formula, space group, system, experiment, functional, calculated E_gap [eV]
V8Ir (110), #139, 18.8 Å slab, -, GGA-PBEsol, 0.00
LaTiSnO6, #82, -, -, GGA-PBEsol, 0.00
Cd2ZnS3, #31, -, -, HSE03, 2.12
Au5Ag2In3, #15, -, -, HSE06, 0.00
MgHgTe2, Pmn21, "(100) surface, 9.2 Å film", -, HSE06, 2.15
Ni5Ge (010), #65, 10.4 Å slab, -, GGA-PBEsol, 0.00
GeP, #160, "isolated sheet, 4L", bulk GeP (C2/m): band gap 0.9 eV, rVV10, 0.00
Fe6Co2Pt, Immm, -, -, r²SCAN, 0.00